Computed values

Task: estimate the r2SCAN meta-GGA result for monoclinic O₂₄S₁₀Ti₁₇ (C2, no. 5).
Answer: volume 14.9 Å³/atom

Task: estimate the r2SCAN+rVV10 result for cubic CdNY₃ (Pm3̄m, no. 221).
Answer: net moment 0.00 μB/atom

Task: estimate the r2SCAN+rVV10 result for CsIF2 (R-3m).
Answer: net moment 0.00 μB/atom

Task: estimate the r2SCAN meta-GGA result for orthorhombic In₅Th₃ (Cmcm, no. 63).
Answer: volume 27.8 Å³/atom

Q: What does phonons alone in r2SCAN, at 300 K give for BaPt2Cd2 (I4/mmm)?
A: The mean free path of electrons at 300 K in r2SCAN is 11.2 nm.

Q: What does r2SCAN+rVV10 give for wurtsalt N₂ZnZr (P3m1, no. 156)?
A: The net moment is 0.00 μB/atom.

Q: What does HSE06+D3 give for YGaSe3 (Cmc21)?
A: The net moment is 0.00 μB/atom.

Task: estimate the perturbation theory (r2SCAN) result for Ba2AlNbO6 (Fm-3m) (temperature: 600, bands: hse06, carriers: electrons, doping: 21).
Answer: electronic permittivity, as AMSET was given it 4.5

Task: estimate the r2SCAN meta-GGA result for hexagonal GeLiZn (P6̄m2, no. 187).
Answer: density 4.99 g/cm³, energy above competing phases -7 meV/atom, cohesive energy 2.58 eV/atom and states at Fermi level 0.15 per eV per atom

Task: estimate the r2SCAN meta-GGA result for hexagonal BaHgSi (P6₃/mmc, no. 194).
Answer: density 6.90 g/cm³, energy above competing phases 25 meV/atom, cohesive energy 2.88 eV/atom and states at Fermi level 0.19 per eV per atom

Q: What does r2SCAN+rVV10 give for rhombohedral Li₂O₆TeTi (R3, no. 146)?
A: The energy of formation is -2.24 eV/atom.

Q: What does HSE06 hybrid DFT give for orthorhombic PtRb₂Te₂ (Immm, no. 71)?
A: The calculated band gap is 1.69 eV.

Task: estimate the r2SCAN+rVV10 result for triclinic C₂N₇Na₅ (P1̄, no. 2).
Answer: energy of formation -0.43 eV/atom

Task: estimate the r2SCAN+rVV10 with independent particles and HSE06's gap, where absorption reaches 1 per μm result for GaSn2Br5 (Pbcn) (remark: by direct transitions alone, 0.27 eV above the indirect gap).
Answer: photon energy at which absorption reaches 1 per μm 3.20 eV

Task: estimate the r2SCAN meta-GGA result for hexagonal In₉KNi₂ (P6/mmm, no. 191).
Answer: volume 23.9 Å³/atom
Experiment gives it a volume of 23.64 Å³/atom (293 K, diffraction).

Task: estimate the HSE06 hybrid DFT result for monoclinic Hg₂Nb₂O₆Se (C2, no. 5).
Answer: calculated band gap 3.05 eV